Relaxed structures from a DFT study of interstitial Ti in LiNbO3 (R3c)

They can include metastable forms and reference structures, such as a clean host or a free molecule. Learned potentials proposed many of the starting structures, and made any amorphous part.

A periodic cell (Li16Nb16O48Ti, charge +3, atomic moments summing to 0.9 μB), relaxed in r2SCAN with forces of up to 0.14 eV/Å left:
81
Lattice="-5.1376 -8.8986 0 -10.2753 0 0 -5.1376 -2.9662 -9.2559" pbc="T T T"
Li -5.146 -3.001 -9.181
Li -10.266 -2.993 -8.845
Nb -15.449 -5.979 -8.569
Nb -17.972 -10.444 -8.548
Nb -12.875 -10.426 -8.536
Nb -10.291 -5.961 -8.496
O -9.378 -10.653 -7.7
O -17.306 -8.892 -7.676
O -12.19 -8.882 -7.688
O -14.463 -7.361 -7.667
O -9.312 -7.352 -7.686
O -6.847 -6.167 -7.688
O -11.991 -6.145 -7.706
O -14.753 -4.458 -7.677
O -6.74 -2.899 -7.693
O -14.534 -10.626 -7.609
O -9.614 -4.441 -7.613
O -11.85 -2.89 -7.631
Li -10.298 -9.002 -7.145
Li -15.445 -8.971 -6.977
Li -12.866 -4.467 -6.971
Li -7.702 -4.495 -6.971
Nb -7.705 -7.477 -6.284
Nb -12.96 -7.434 -6.302
Nb -5.152 -3.051 -6.257
Nb -10.282 -2.992 -6.157
O -10.999 -10.371 -5.426
O -8.696 -8.857 -5.376
O -16.329 -7.643 -5.355
O -11.203 -7.578 -5.403
O -8.408 -5.95 -5.353
O -13.561 -5.921 -5.353
O -6.166 -4.39 -5.372
O -16.134 -10.355 -5.317
O -13.856 -8.812 -5.343
O -11.29 -4.379 -5.308
O -13.777 -3.203 -5.347
O -8.629 -3.184 -5.282
Li -5.172 -5.969 -4.658
Li -12.882 -1.551 -4.662
Li -7.71 -1.535 -4.673
Li -10.294 -5.949 -4.622
Nb -10.367 -8.852 -4.2
Nb -15.438 -8.92 -3.958
Nb -7.741 -4.592 -3.962
Nb -12.814 -4.5 -3.945
O -11.91 -9.177 -3.053
O -14.74 -7.377 -3.059
O -6.942 -3.014 -3.052
O -9.304 -1.403 -3.051
O -6.847 -9.11 -3.038
O -9.672 -7.499 -3.017
O -11.904 -5.869 -3.015
O -6.723 -5.888 -3.043
O -9.412 -4.736 -3.04
O -4.3 -4.573 -3.017
O -12.211 -2.94 -3.036
O -4.275 -1.434 -2.99
Li -12.841 -7.482 -2.35
Li -7.777 -7.437 -2.347
Li -10.301 -3.067 -2.346
Ti -5.163 -2.974 -2.222
Li -10.331 -8.931 -1.671
Nb -7.836 -1.514 -1.65
Nb -5.138 -6.077 -1.613
Nb -10.297 -5.97 -1.602
Nb -2.508 -1.461 -1.633
O -5.806 -4.393 -0.828
O -8.725 -2.921 -0.753
O -3.621 -2.865 -0.8
O -6.021 -1.683 -0.793
O -13.552 -8.895 -0.733
O -8.514 -8.909 -0.727
O -11.236 -7.435 -0.735
O -6.153 -7.365 -0.713
O -13.748 -6.179 -0.728
O -8.625 -6.182 -0.732
O -10.993 -4.442 -0.73
O -11.171 -1.691 -0.709
Li -12.881 -4.496 -0.065
Li -7.706 -4.509 -0.08

A periodic cell (Li38Nb38O114Ti, charge +3, atomic moments summing to 0.9 μB), relaxed in r2SCAN with forces of up to 0.14 eV/Å left:
191
Lattice="7.7065 10.3818 4.6279 12.8441 -1.4831 -4.6279 -5.1376 11.8649 -4.6279" pbc="T T T"
Li 7.712 10.38 -9.238
O 8.392 8.963 -7.681
O 6.139 10.511 -7.678
O 8.615 11.701 -7.669
Li 5.142 8.905 -6.963
Li 10.263 8.899 -6.938
Li 7.697 13.352 -6.928
Nb 7.737 10.415 -6.26
Nb 10.278 5.918 -6.231
Nb 2.574 10.412 -6.224
Nb 10.265 14.822 -6.232
O 12.179 3.031 -5.365
O 11.965 5.756 -5.354
O 4.477 7.477 -5.372
O 9.606 7.472 -5.357
O 1.568 9.037 -5.373
O 6.737 9.019 -5.363
O 11.85 9.026 -5.37
O -0.897 10.223 -5.363
O 4.262 10.222 -5.373
O 9.393 10.199 -5.357
O 7.037 11.925 -5.361
O 12.156 11.925 -5.363
O 9.298 13.481 -5.356
O 6.822 14.643 -5.365
O 11.954 14.665 -5.385
O 9.293 4.566 -5.346
O 6.837 5.751 -5.348
O 1.883 11.945 -5.349
O 4.141 13.464 -5.344
O 9.612 16.366 -5.324
O 11.852 17.938 -5.325
Li 2.572 7.418 -5.006
Li 12.811 7.435 -4.679
Li 10.252 2.943 -4.625
Li 7.736 7.401 -4.638
Li 0.005 11.898 -4.639
Li 5.143 11.876 -4.619
Li 10.274 11.867 -4.609
Li 7.718 16.317 -4.629
Li 12.846 16.323 -4.63
Nb 12.777 4.367 -3.974
Nb 5.24 8.928 -3.993
Nb -0.069 8.972 -3.992
Nb 10.268 0.001 -3.918
Nb 7.717 4.448 -3.906
Nb 10.295 8.88 -3.939
Nb -2.557 13.374 -3.94
Nb 2.57 13.358 -3.907
Nb 7.697 13.354 -3.905
Nb 12.852 13.359 -3.918
Nb 15.418 17.786 -3.905
Nb 10.279 17.799 -3.839
O 10.958 1.549 -3.056
O 13.838 3.094 -3.053
O 13.717 5.943 -3.099
O 3.33 5.952 -3.115
O 0.924 7.493 -3.115
O 11.313 7.515 -3.078
O -1.686 8.726 -3.05
O 13.745 8.721 -3.053
O 3.463 8.809 -3.113
O 5.835 10.451 -3.051
O 8.707 11.987 -3.053
O 13.849 11.988 -3.056
O -1.883 14.938 -3.078
O 3.461 17.613 -3.056
O 8.593 -0.174 -3.049
O 5.829 1.549 -3.033
O 3.568 3.076 -3.05
O 8.712 3.087 -3.037
O 6.039 4.267 -3.034
O 11.169 4.29 -3.033
O 8.393 6 -3.037
O 6.116 7.548 -3.037
O 8.607 8.717 -3.05
O 0.688 10.421 -3.036
O 10.966 10.423 -3.04
O 16.117 10.435 -3.032
O -1.571 11.995 -3.05
O 3.567 11.995 -3.035
O 0.888 13.167 -3.038
O 6.025 13.171 -3.034
O 11.174 13.163 -3.05
O 16.302 13.165 -3.037
O 3.252 14.899 -3.036
O 8.386 14.891 -3.043
O 13.537 14.896 -3.048
O 0.982 16.426 -3.033
O 6.135 16.428 -3.049
O 11.267 16.426 -3.011
O 16.413 16.43 -3.034
O 8.594 17.63 -3.012
O 13.743 17.613 -3.043
O 10.975 19.342 -3.011
Li 7.711 1.492 -2.301
Li -0.036 5.904 -2.341
Li 5.187 5.914 -2.339
Li 10.285 5.938 -2.298
Li 2.569 10.434 -2.336
Li 7.717 10.398 -2.311
Li 12.856 10.394 -2.3
Li -0.003 14.836 -2.298
Li 5.135 14.831 -2.301
Li 10.283 14.831 -2.332
Li 15.422 14.829 -2.301
Li 7.706 19.281 -2.332
Nb 2.573 7.418 -2.093
Li 15.413 5.932 -1.804
Nb 0.007 2.919 -1.638
Nb 5.155 2.976 -1.603
Nb 10.272 2.951 -1.589
Nb 7.749 7.444 -1.637
Nb 12.846 7.435 -1.604
Nb 18.001 7.41 -1.604
Nb 10.292 11.828 -1.632
Nb -0.04 11.887 -1.637
Nb 5.128 11.876 -1.604
Nb 15.406 11.88 -1.588
Nb 2.589 16.319 -1.589
Nb 7.684 16.303 -1.595
Nb 12.871 16.3 -1.595
Nb 5.1 20.773 -1.633
O 11.864 6.051 -0.758
O 17.293 8.952 -0.758
O 1.891 0.069 -0.731
O 4.146 1.617 -0.729
O 1.677 2.785 -0.742
O 6.82 2.801 -0.718
O 4.454 4.519 -0.727
O 9.605 4.51 -0.735
O 1.633 6.117 -0.703
O 6.705 6.066 -0.737
O 9.39 7.246 -0.735
O 14.509 7.228 -0.696
O 4.169 7.254 -0.702
O 1.915 8.882 -0.703
O 12.168 8.943 -0.728
O 7.031 8.96 -0.743
O 4.14 10.497 -0.729
O 9.276 10.502 -0.73
O 14.41 10.506 -0.738
O 19.564 10.498 -0.735
O 1.676 11.675 -0.736
O 6.808 11.682 -0.729
O 11.949 11.68 -0.732
O 17.089 11.68 -0.734
O 4.447 13.405 -0.719
O 9.584 13.392 -0.735
O 14.73 13.417 -0.716
O 6.702 14.94 -0.721
O 11.862 14.934 -0.745
O 1.574 14.962 -0.734
O 4.257 16.136 -0.716
O 9.378 16.121 -0.744
O 1.896 17.868 -0.738
O 7.006 17.861 -0.745
O 4.142 19.413 -0.733
O 1.663 20.592 -0.728
Li 5.171 8.925 -0.054
Li 2.577 4.413 -0.05
Li 7.746 4.442 0.003
Li 10.281 8.905 0.018
Li 15.413 8.896 -0.001
Li 7.682 13.337 -0.01
Li 12.855 13.345 0.01
Li 2.563 13.387 0.003
Li 5.133 17.797 0.009
Ti 2.572 7.418 0.449
Nb 10.252 14.734 0.636
Nb 5.248 5.915 0.655
Nb 10.284 5.925 0.71
Nb 7.682 10.378 0.688
Nb 12.857 10.392 0.723
Nb 2.535 10.487 0.654
Nb 5.133 14.828 0.721
O 3.413 5.94 1.528
O 3.431 8.886 1.527
O 5.992 10.181 1.55
O 5.823 7.47 1.576
O 10.953 7.476 1.579
O 8.684 9.027 1.587
O 13.845 9.028 1.585
O 11.168 10.202 1.575
O 8.385 11.922 1.578
O 6.14 13.467 1.591
O 8.619 14.665 1.591
O 5.817 16.371 1.594
Li 7.715 7.405 2.328
Li 5.142 11.861 2.33
Li 10.288 11.854 2.317

A periodic cell (Li38Nb38O114Ti, charge +3, atomic moments summing to 0.9 μB), relaxed in r2SCAN with forces of up to 0.11 eV/Å left:
191
Lattice="7.7065 10.3818 4.6279 12.8441 -1.4831 -4.6279 -5.1376 11.8649 -4.6279" pbc="T T T"
Li 7.726 10.385 -9.23
O 8.389 8.951 -7.681
O 6.138 10.5 -7.687
O 8.61 11.692 -7.685
Li 10.254 8.866 -6.97
Li 5.144 8.889 -6.946
Li 7.681 13.336 -6.932
Nb 7.69 10.366 -6.25
Nb 10.301 14.724 -6.279
Nb 10.279 5.913 -6.23
Nb 2.569 10.379 -6.17
O 9.613 16.42 -5.484
O 11.83 17.923 -5.473
O 12.155 3.001 -5.362
O 9.272 4.548 -5.37
O 6.819 5.736 -5.363
O 11.954 5.734 -5.356
O 4.465 7.468 -5.373
O 9.598 7.46 -5.363
O 6.724 9.008 -5.368
O 11.865 9.017 -5.376
O -0.893 10.195 -5.366
O 4.261 10.201 -5.351
O 9.394 10.19 -5.37
O 7.041 11.916 -5.367
O 12.147 11.927 -5.379
O 4.145 13.465 -5.351
O 6.824 14.63 -5.377
O 11.949 14.66 -5.366
O 1.58 8.998 -5.35
O 1.878 11.922 -5.34
O 9.302 13.457 -5.348
Li 12.833 7.386 -4.687
Li 0.001 11.863 -4.659
Li 7.712 16.291 -4.653
Li 12.855 16.325 -4.65
Li 10.245 2.947 -4.63
Li 2.576 7.4 -4.642
Li 7.707 7.394 -4.635
Li 5.141 11.855 -4.633
Li 10.275 11.854 -4.596
Nb 12.808 4.369 -3.969
Nb 10.255 8.926 -3.969
Nb -2.606 13.352 -3.987
Nb 10.273 0.004 -3.932
Nb 7.715 4.443 -3.916
Nb -0.012 8.874 -3.921
Nb 5.147 8.883 -3.92
Nb 7.698 13.339 -3.917
Nb 12.855 13.345 -3.922
Nb 2.569 13.357 -3.913
Nb 10.282 17.796 -3.902
Nb 15.422 17.771 -3.908
O 5.834 1.537 -3.054
O 10.952 1.532 -3.059
O 3.573 3.088 -3.06
O 8.71 3.076 -3.05
O 13.839 3.064 -3.066
O 13.624 5.948 -3.068
O 3.252 5.985 -3.066
O 0.983 7.514 -3.063
O 6.149 7.523 -3.051
O 11.304 7.52 -3.092
O -1.691 8.695 -3.051
O 3.463 8.705 -3.073
O 13.798 8.707 -3.054
O 0.664 10.433 -3.064
O 5.829 10.431 -3.055
O 10.965 10.424 -3.057
O -1.592 11.99 -3.067
O 13.843 11.969 -3.061
O 16.304 13.116 -3.055
O 0.881 13.178 -3.062
O -1.879 14.921 -3.08
O 8.396 14.89 -3.073
O 13.533 14.88 -3.051
O 6.13 16.43 -3.057
O 11.267 16.428 -3.081
O 3.457 17.613 -3.054
O 8.597 17.621 -3.084
O 13.725 17.614 -3.07
O 8.615 -0.194 -3.02
O 6.035 4.268 -3.048
O 11.172 4.274 -3.041
O 8.396 5.982 -3.048
O 8.616 8.713 -3.047
O 16.059 10.33 -3.029
O 3.558 11.983 -3.05
O 8.704 11.982 -3.048
O 6.023 13.165 -3.044
O 11.171 13.157 -3.05
O 3.247 14.902 -3.041
O 0.974 16.439 -3.038
O 16.4 16.413 -3.041
O 10.957 19.334 -3.036
Li 2.56 10.357 -2.476
Li 7.716 1.477 -2.31
Li 0.005 5.917 -2.34
Li 5.142 5.927 -2.348
Li 10.257 5.911 -2.324
Li 7.708 10.382 -2.327
Li 12.847 10.391 -2.341
Li 0.026 14.828 -2.324
Li 5.13 14.836 -2.316
Li 10.277 14.822 -2.333
Li 15.421 14.815 -2.309
Li 7.707 19.284 -2.322
Ti 15.416 5.961 -2.215
Nb 12.725 7.439 -1.667
Li 15.397 8.922 -1.676
Nb -0.096 11.886 -1.688
Nb -0.017 2.93 -1.644
Nb 5.148 2.973 -1.611
Nb 10.27 2.955 -1.601
Nb 2.578 7.368 -1.647
Nb 7.729 7.418 -1.624
Nb 5.152 11.868 -1.63
Nb 10.293 11.864 -1.618
Nb 15.409 11.875 -1.619
Nb 2.569 16.321 -1.607
Nb 7.702 16.304 -1.619
Nb 12.858 16.308 -1.609
Nb 5.149 20.742 -1.613
O 1.579 6.038 -0.752
O 9.403 7.231 -0.752
O 14.556 7.281 -0.837
O 1.857 8.944 -0.796
O 14.476 10.41 -0.755
O 4.16 10.458 -0.757
O 19.541 10.47 -0.759
O 1.672 11.735 -0.796
O 11.975 11.664 -0.75
O 17.087 11.664 -0.751
O 11.847 14.951 -0.75
O 7.022 17.849 -0.75
O 1.889 17.882 -0.753
O 1.893 0.063 -0.74
O 4.147 1.61 -0.744
O 1.669 2.783 -0.75
O 6.819 2.789 -0.735
O 4.452 4.515 -0.73
O 9.603 4.507 -0.736
O 11.873 6.041 -0.741
O 6.725 6.051 -0.722
O 4.242 7.244 -0.749
O 7.032 8.948 -0.744
O 12.144 8.948 -0.733
O 17.191 8.928 -0.744
O 9.283 10.498 -0.731
O 6.811 11.682 -0.74
O 4.447 13.382 -0.732
O 9.596 13.389 -0.735
O 14.717 13.375 -0.721
O 6.704 14.944 -0.744
O 1.562 14.964 -0.738
O 4.238 16.127 -0.722
O 9.378 16.126 -0.75
O 4.138 19.404 -0.732
O 1.683 20.621 -0.715
Li 2.563 4.448 -0.053
Li 7.729 4.433 -0.001
Li 5.154 8.879 -0.048
Li 10.27 8.893 0.024
Li 7.706 13.346 -0.013
Li 2.566 13.405 -0.014
Li 12.831 13.354 0.004
Li 5.142 17.792 0
Li 15.43 8.921 0.402
Nb 2.494 10.461 0.432
Nb 5.197 5.931 0.653
Nb 10.27 5.921 0.705
Nb 7.737 10.367 0.669
Nb 12.854 10.388 0.71
Nb 5.144 14.825 0.69
Nb 10.271 14.814 0.688
O 6 10.195 1.549
O 3.434 5.864 1.576
O 5.808 7.49 1.56
O 10.952 7.475 1.575
O 3.439 8.987 1.617
O 8.69 9.016 1.578
O 13.853 9.022 1.595
O 11.184 10.196 1.577
O 8.387 11.904 1.577
O 6.136 13.455 1.567
O 8.599 14.632 1.572
O 5.816 16.35 1.587
Li 7.724 7.393 2.316
Li 5.118 11.888 2.266
Li 10.295 11.86 2.29
Nb 5.235 8.968 2.974

A periodic cell (Li16Nb16O48Ti, charge +3, atomic moments summing to 0.9 μB), relaxed in r2SCAN with forces of up to 0.25 eV/Å left:
81
Lattice="-5.1376 -8.8986 0 -10.2753 0 0 -5.1376 -2.9662 -9.2559" pbc="T T T"
Ti -7.705 -4.415 -8.762
Nb -12.878 -10.247 -8.585
Nb -10.327 -5.997 -8.589
Nb -15.299 -5.915 -8.583
Nb -17.97 -10.351 -8.522
O -9.389 -10.574 -7.669
O -14.493 -10.54 -7.651
O -17.309 -8.787 -7.657
O -11.967 -6.072 -7.653
O -6.864 -5.9 -7.694
O -9.395 -4.407 -7.69
O -6.829 -2.957 -7.705
O -11.806 -2.813 -7.66
O -12.125 -8.8 -7.646
O -14.414 -7.294 -7.645
O -9.28 -7.253 -7.646
O -14.729 -4.38 -7.649
Li -15.438 -8.878 -6.955
Li -12.818 -4.385 -6.959
Li -10.238 -8.903 -6.949
Li -7.703 -4.431 -6.389
Nb -12.829 -7.382 -6.243
Nb -7.704 -7.38 -6.211
Nb -10.25 -2.941 -6.218
Nb -5.132 -2.948 -6.216
O -16.058 -10.302 -5.35
O -10.965 -10.288 -5.4
O -16.28 -7.559 -5.393
O -11.257 -4.322 -5.399
O -13.742 -3.138 -5.352
O -13.801 -8.759 -5.336
O -8.695 -8.735 -5.35
O -11.156 -7.546 -5.335
O -13.536 -5.859 -5.34
O -8.349 -5.856 -5.272
O -6.136 -4.274 -5.282
O -8.606 -3.147 -5.275
Li -17.967 -10.36 -4.984
Li -10.235 -5.867 -4.628
Li -5.174 -5.898 -4.633
Li -7.672 -1.494 -4.628
Nb -15.316 -8.852 -3.967
Nb -10.317 -8.815 -3.959
Nb -12.852 -4.496 -3.964
Nb -7.693 -4.418 -3.794
O -6.804 -8.961 -3.096
O -12.07 -2.92 -3.101
O -4.207 -1.386 -3.093
O -11.967 -9.059 -3.041
O -9.59 -7.37 -3.002
O -14.704 -7.308 -3.034
O -11.827 -5.807 -3.037
O -6.687 -5.786 -2.973
O -9.383 -4.613 -2.974
O -4.194 -4.588 -3.007
O -7.012 -2.867 -2.969
O -9.302 -1.31 -3.003
Li -12.829 -7.39 -2.273
Li -7.709 -7.336 -2.323
Li -5.154 -2.98 -2.318
Li -10.218 -2.947 -2.302
Nb -2.554 -1.448 -2.055
Nb -5.094 -5.96 -1.603
Nb -10.325 -5.904 -1.598
Nb -7.671 -1.404 -1.593
O -8.338 -8.879 -0.67
O -13.516 -8.793 -0.711
O -11.276 -7.276 -0.711
O -6.101 -7.27 -0.68
O -13.716 -6.091 -0.702
O -8.594 -6.111 -0.717
O -10.966 -4.386 -0.675
O -5.78 -4.351 -0.722
O -8.717 -2.801 -0.72
O -3.518 -2.746 -0.667
O -11.243 -1.647 -0.675
O -6.034 -1.611 -0.669
Li -7.697 -4.415 -0.086
Li -15.368 -8.852 -0.002
Li -10.306 -8.844 -0.018
Li -12.854 -4.459 -0.017
